DFT results

Crystal; Symmetry; Case; Method; Remark; Calculated min. direct gap [eV]; measured
trigonal indium gallium telluride In3GaTe4; P3m1; -; DFT (r2SCAN); -; 0.530; -
trigonal PbSiC2; P3m1; -; HSE06@PBE; -; 1.153; -
NaI; Fm-3m; -; GW (G0W0@PBE); -; 5.799; band gap 5.9 eV
tetragonal SnCs2GeBr6; P4/m; at the lattice parameters of Cs2SnGeI6; PBE0@PBE; -; 2.339; unstrained SnCs2GeBr6 (alloy, Pm-3m): band gap 1.9 eV (diffuse reflectance)
cubic magnesium lanthanum sulfide MgLa2S4; Fd-3m; at 1.5 GPa; HSE06@PBE; -; 2.600; -
monoclinic K2Ge2Se5; P21/m; -; PBE0; -; 3.572; -
tetragonal lutetium oxyiodide; P4/nmm; -; GW (G0W0@PBE); doubtful; 4.786; -
SiO2; Fddd; +1% biaxial strain in the (001) plane, other dimensions held; HSE06@PBE; -; 7.417; unstrained SiO2 (P42/mnm): optical gap 8.75 eV (single crystal, 290 K, optical absorption threshold)